PBEsol gives Hf2ZrSiO8 (space group I-4m2) a volume of 11.9 Å3/atom.

PBE predicts that Al1 As3 In3 P1 (space group Pm) (at p = 1.5 GPa) has a volume of 26.3 Å3/atom.

r2SCAN predicts that ordered Ge0.75Si0.25O2 (space group Cmmm) (ε_biax = +0.5% in the (001) plane) has a unit cell dimension a of 6.181 Å, a b-axis length of 6.200 Å, a c of 5.640 Å, a density ρ of 5.746 g/cm³, a nearest-neighbor distance averaged over all atoms of 1.830 Å and a shortest center-to-vertex distance in the Ge coordination polyhedron of 1.868 Å.

WC predicts that ordered Mg0.75Zn0.25F2 (space group Immm) (remark: doubtful: it includes the strain energy of another functional's geometry) has an energy relative to the Cmmm ordering of 0.102 meV/atom.

PBE predicts that Al2 Ga1 In2 Sb5 (space group R3m) (uniaxially strained by -0.5% along [1-100]) has a unit cell dimension a of 4.502 Å, a c of 55.45 Å, a density ρ of 4.907 g/cm³, a nearest-neighbor distance averaged over all atoms of 2.727 Å, a shortest center-to-vertex distance in the Ga coordination polyhedron of 2.690 Å and a longest Ga–neighbour distance in the first coordination sphere of 2.740 Å.

PBE+D3(BJ) gives AlBSb2 (space group Amm2) a DOS within ~0.4 eV of EF of 0.384 states/eV per atom.

PBE gives Ge1 Si3 Ta2 Ti2 (space group Pmm2) a volume of 15.6 Å3/atom.

r2SCAN gives MgCdCo4O8 (space group F-43m) a computed band-gap energy of 1.54 eV.

MACE-MPA-0 (machine-learned potential) gives beta-tin germanium (space group I4_1/amd) a volume of 19.6 Å3/atom. Experiment gives Ge (Fd-3m) a volume of 22.63 Å³/atom (diffraction).

PBEsol gives magnesium zirconium trioxide (space group I4/mcm) (remark: doubtful) a hole effective mass mh* harmonically averaged over directions of 0.949 mₑ.

PBEsol gives ordered Sc0.5Al0.5N (space group P2/m) a hole effective mass mh* harmonically averaged over directions of 0.425 mₑ.

PBEsol gives scandium orthoaluminate (space group C2/m) (ε_biax = -2.25% in the (001) plane) (remark: doubtful) an effective mass of electrons of 1.30 mₑ.

LDA gives Al1 Cu1 (space group P-6m2) a computed band-gap energy of 0.00 eV. Measurements on Al1 Cu1 (C2/m) find a band gap of 0 eV (metallic, no gap).

PBE+D3(BJ) gives Mo2 Se8 Ta1 W1 (space group P-6m2) (ε_biax = -1.5% in the (11-20) plane) a volume of 19.7 Å3/atom.

HSE06 predicts that hexagonal LaCl3 (space group P63/m) has a computed Eg (direct) of 5.688 eV. In experiments on it, the optical gap is 6.53 eV (10 K, luminescence excitation spectrum).

LDA gives In3Al3PSb5 (space group P3m1) a ΔHf of -0.10 eV atom⁻¹.

SevenNet-0 (machine-learned potential) gives Ba1 Hf1 O2 (space group R3m) a volume of 20.5 Å3/atom.

PBE gives Ta2CrC3 (space group Immm) (+2% biaxial strain in the (001) plane, other dimensions held) a magnetic moment of 0.38 μB/atom.

MACE-MPA-0 (machine-learned potential) predicts that Pd4SiGe3 (space group I4mm) has a polycrystalline shear modulus in the Voigt-Reuss-Hill approximation of 33.33 GPa, a Hill-averaged Young's modulus of 90.94 GPa, a C11 of 172.9 GPa, a C12 of 57.56 GPa, a C13 of 81.19 GPa and a C33 of 240.4 GPa.

PBEsol predicts that Ga4Al2N3P3 (space group P3m1) (+1% biaxial strain in the (0001) plane) has a volume of 15.4 Å3/atom.

PBEsol predicts that LuBiAl2O6 (space group R3) (+2.4% biaxial strain in the (0001) plane) has a hole effective mass mh* harmonically averaged over directions of 1.572 mₑ.

PBE gives wurtzite indium monophosphide (space group P6_3mc) (uniaxially strained by +4.5% along [0001]) a lowest q = 0 optical phonon frequency ν_opt (minus sign if imaginary) of 55.75 cm-1.

SevenNet-l3i5 (machine-learned potential) gives Hf5 Si3 (space group P6_3/mcm) a volume of 18.6 Å3/atom.

PBE predicts that lanthanum titanium trioxide (space group P-3m1) (at p = 10 GPa) has a magnetic moment of 0.08 μB/atom. Measurements on LaTiO3 (phase not stated) at ambient pressure find a saturation moment per atom of 0.0014 μB (4.2 K, weak ferromagnet).